Simulation summary

With B3LYP+SOC, we obtain for AlB3Sb4 (Cm, #8) a computed E_gap of 1.16 eV.

Calculations on N (P42/mnm) (at 1 GPa) with HSE06+D3 yield a computed E_gap of 8.66 eV. Experiment gives N2 (Pa-3) an optical gap of 8.5 eV (film, 6 K, VUV absorption).